Calculated properties

alpha-Sr2VO4 (space group I4/mmm), +3% biaxial strain in the (001) plane / DFT-PBEsol (remark: without LO-TO splitting) / highest-frequency Γ mode without LO–TO splitting: 552 cm⁻¹; vs experiment: unstrained Sr2VO4 (I4/mmm): highest zone-centre phonon 605 cm⁻¹ (polycrystal, 280 K, Lorentz fit to infrared reflectivity)
MgSiPAs (space group #24) / DFT-PBEsol / compression modulus: 68 GPa